DFT results

NaBe₂AlTe₄ (Pc); HSE06; theoretical minimum direct energy gap: 2.53 eV
Eu₂RhPd (Fm3̄m); r2SCAN; ρ: 9.58 g/cc; formation energy ΔEcp relative to the most competing phases: 92 meV atom⁻¹; crystal binding energy relative to isolated atoms: 3.96 eV/atom; N(EF): 2.04 per eV per atom
CrF₂ (P4₂/mnm); r2SCAN+U; magnetization M: 1.3 μ_B/atom
vacancy-ordered double perovskite Rb2TiCl6 (Fm-3m); r2SCAN+rVV10; V/N: 27 Å³ per atom; vs experiment: volume 27.13 Å³/atom (diffraction)
HfFeCo4Sn2 (R-3m); r2SCAN; formation energy from the elements: -0.2 eV/atom
K2CuF5 (Pnma); r2SCAN; ρ: 3.46 g/cc; formation energy ΔEcp relative to the most competing phases: 22 meV atom⁻¹; crystal binding energy relative to isolated atoms: 3.69 eV/atom
Ba2BiH (P4/nmm); r2SCAN+rVV10; ρ: 6.16 g/cc; formation energy ΔEcp relative to the most competing phases: -46 meV atom⁻¹; crystal binding energy relative to isolated atoms: 3.38 eV/atom
ZrTiTe (P4/nmm); r2SCAN+rVV10; magnetization M: 0.0 μ_B/atom
TlAuBr₃ (C2/m); r2SCAN+rVV10; ρ: 6.81 g/cc; formation energy ΔEcp relative to the most competing phases: 2 meV atom⁻¹; crystal binding energy relative to isolated atoms: 2.63 eV/atom
Tl4HgTe3 (Ibam); r2SCAN+rVV10; shear modulus of elasticity: 11 GPa; Young's modulus: 28 GPa
PdAg₂Bi₃ (P6₃/mcm); r2SCAN; V/N: 25 Å³ per atom
Cs₂HgMnCl₆ (Fm3̄m); r2SCAN+U; formation energy from the elements: -1.7 eV/atom